First-principles data

indium(I) iodide (InI) in F4̄3m, cubic / r²SCAN / calculated bandgap 2.25 eV
YSc₂In₂N₅ in Imm2, orthorhombic, +1.6% (001) biaxial strain / HSE06 / calculated bandgap 2.39 eV
LaBiScAlO₆ in I4̄, tetragonal / PBEsol / calculated bandgap 2.33 eV
In₃GaAsSb₃ in Pmm2, orthorhombic, [100]–[010] shear strain: +5.4% / HSE06 (remark: doubtful: the step to a band edge, which was taken from another method's bands, may not hold here) / calculated bandgap 0.00 eV
Au2BiGaO4 in P-3m1 / GW (G0W0@PBE) / calculated bandgap 1.13 eV
wurtzite boron nitride, uniaxial ε_[112̄0] = +3%, ε⊥ = 0 / GW (G0W0@PBE) / calculated bandgap 6.80 eV [lab value: unstrained BN (phase not stated): band gap 6.4 eV (300 K, indirect)]
Li₂TaNbO₆ in R3, rhombohedral / PBE / calculated bandgap 3.52 eV
cubic cesium hexafluoroaluminate, [111] axis strained uniaxially by +2% / PBEsol / calculated bandgap 6.47 eV
In2AlAs3 in P3m1 / r²SCAN / calculated bandgap 0.72 eV
Cs₂SnGeI₆ in P4/m, tetragonal / PBEsol / calculated bandgap 0.16 eV [lab value: Cs2SnGeI6 (alloy, R3m): band gap 1.5 eV (film, optical absorption)]
TlAlPAs in P3m1, trigonal / HSE06 / calculated bandgap 0.28 eV
Bi₂Sb₄Te₉, two-dimensional (2D) nanosheet, in-plane strain: +2%, biaxial / HSE06@PBE / calculated bandgap 0.89 eV
Sr2SnRuO6 in C2/m / PBEsol / calculated bandgap 0.00 eV
Cd₇SSe₂Te₄ in Cm, monoclinic, +1.6% (001) biaxial strain / PBE0 / calculated bandgap 1.81 eV
Mg₂CaHgO₄ in R3m, rhombohedral, pressure: 20 GPa / PBE+D3(BJ) / calculated bandgap 1.60 eV
NaMgAs in P4/nmm, tetragonal / HSE06 / calculated bandgap 1.81 eV
Sr₃AlAs₃ in Cmce, orthorhombic, [100] axis strained uniaxially by -3% / PBE / calculated bandgap 0.96 eV
PtCo₃SiS₂ in R3̄m, rhombohedral, pressure: 10 GPa / RPBE / calculated bandgap 0.00 eV
W3MoS2Se6 in Pm / PBE+D3(BJ) / calculated bandgap 0.78 eV
zinc-blende SiGe / GW (G0W0@PBE) / calculated bandgap 1.02 eV [lab value: Si0.5Ge0.5 (alloy, amorphous): optical gap 1.43 eV (film, hydrogenated a-Si,Ge:H, about 50 at.% Ge, magnetron sputtered, Tauc plot)]
Li₂FeO₃ in C2/m, monoclinic / PBE+U / calculated bandgap 0.00 eV
BaSrTi2O6 in Fm-3m / PBEsol / calculated bandgap 1.69 eV [lab value: Ba0.5Sr0.5TiO3 (alloy, Pm-3m): optical gap 3.05 eV (film, spin-coated at 5500 rpm on Si, annealed at 850 C, Tauc plot from reflectance)]
monoclinic hafnium oxide / HSE06@PBE / calculated bandgap 5.87 eV [lab value: band gap 6.0 eV (monoclinic, approximate)]
In₂Al₂P₃Sb in Cmm2, orthorhombic, P2 ordering / HSE06@PBE / calculated bandgap 1.01 eV
cubic rubidium telluride / PBE+D2 / calculated bandgap 1.98 eV [lab value: Rb2Te (phase not stated): band gap 3.3 eV]
KLaTe₂ in R3̄m, rhombohedral, [11̄00] axis strained uniaxially by -2% / PBE0@PBE / calculated bandgap 2.72 eV
ferroelectric lithium niobate, [0001] axis strained uniaxially by +2.4% / HSE06@PBE / calculated bandgap 5.45 eV [lab value: unstrained LiNbO3 (ferroelectric, R3c): optical gap 3.78 eV (direct, optical absorption)]
titanium orthosilicate (TiSiO₄) in F4̄3m, cubic, cell parameters taken from SnSiO₄ / B3LYP / calculated bandgap 5.50 eV
aluminum tantalate (AlTaO₄) in Cmc2₁, orthorhombic / HSE06@PBE / calculated bandgap 5.03 eV
Ti₃Pt₃Ge₂Si in C222₁, orthorhombic / r²SCAN / calculated bandgap 1.09 eV
GeSi₅N₈ in Pm, monoclinic / HSE06@PBE / calculated bandgap 5.71 eV
Ga4NP2As in Amm2, at 8 GPa / r²SCAN / calculated bandgap 0.00 eV